HISS predicts that GeSe<sub>2</sub> (P6<sub>3</sub>mc) (remark: doubtful) has a calculated direct band gap of 0.862 eV. Experimentally, GeSe2 (P21/c) has a band gap of 2.5 eV (crystalline).
B1WC gives ZrSn<sub>2</sub>S<sub>3</sub>Se<sub>3</sub> (P3m1) a calculated direct band gap of 2.045 eV.
HSE06+D3 gives ClF (P2<sub>1</sub>/c) a calculated direct band gap of 4.400 eV.
M06-HF predicts that CaCd<sub>2</sub>Sb<sub>2</sub> (P-3m1) has a calculated direct band gap of 5.447 eV.
LAK predicts that B<sub>2</sub>PSb (R3m) (-1% axial strain in the [11-20] direction) has a calculated direct band gap of 1.429 eV.
hybrid DFT (HSE06) gives InBN<sub>2</sub> (P-4m2) (-0.75% isotropic strain within the (110) plane) a calculated direct band gap of 2.026 eV.
DFT (r2SCAN) predicts that ZnPb5Se6 (C2/m) (on the lattice of CdPb5Se6) has a calculated direct band gap of 1.214 eV.
DFT (PBEsol) predicts that Cs<sub>2</sub>CaH<sub>4</sub> (I4/mmm) has a calculated direct band gap of 2.796 eV.
hybrid DFT (HSE06) gives Al<sub>3</sub>PAs<sub>2</sub> (P3m1) (pressure: 1.5 GPa) a calculated direct band gap of 3.144 eV.
DFT-LDA predicts that MgTe (R-3m) (-1% axial strain in the [11-20] direction) has a calculated direct band gap of 2.038 eV. When unstrained MgTe (F-43m) is measured, the band gap is 3.5 eV (quoted in the Experimental column of Table 1).
DFT-LDA gives RuPSe (P2<sub>1</sub>/c) (+0.75% isotropic strain within the (001) plane) a calculated direct band gap of 0.820 eV.
WC predicts that Cd2SeTe (P3m1) (remark: doubtful: the gap is so narrow that the bands may be crossed or inverted) has a calculated direct band gap of 0.077 eV.
B1WC gives BaMgAg2V2O8 (P-3) a calculated direct band gap of 4.379 eV.
DFT-LDA gives PbZn3Se2Te2 (Amm2) (on the lattice of PbCd3Se2Te2) a calculated direct band gap of 1.000 eV.
evGW@r²SCAN gives CuAlSTe (Cc) (+3% isotropic strain within the (001) plane) a calculated direct band gap of 2.122 eV.
hybrid DFT (HSE06) gives Na3H2F (Immm) (at 1.5 GPa) a calculated direct band gap of 6.350 eV.
DD-r²SCANH gives BaZnO2 (P3121) (-2.4% uniaxial strain along [0001]) a calculated direct band gap of 5.137 eV.
DFT (PBEsol) gives Rb<sub>2</sub>ZrBr<sub>5</sub>I (I4mm) a calculated direct band gap of 2.187 eV.
WC predicts that KAlTe<sub>2</sub> (I4/mcm) has a calculated direct band gap of 1.770 eV.
hybrid DFT (HSE06) gives K<sub>2</sub>AlH<sub>5</sub> (P4/mmm) a calculated direct band gap of 3.726 eV.
hybrid DFT (HSE06) predicts that BaCuAs (P-6m2) has a calculated direct band gap of 1.279 eV.
HISS gives BiLi2RbBr3Cl3 (#1) (+0.5% biaxial strain in the (100) plane) a calculated direct band gap of 4.863 eV.
AM05 predicts that ordered Na<sub>0.5</sub>Rb<sub>0.5</sub>BiS<sub>2</sub> (C2) has a calculated direct band gap of 1.408 eV.
sX-LDA gives Sn (Cmcm) (remark: doubtful: the gap is so narrow that the bands may be crossed or inverted) a calculated direct band gap of 0.141 eV. As measured, Sn (α, Fd-3m) has a band gap of 0.0 eV (0 K).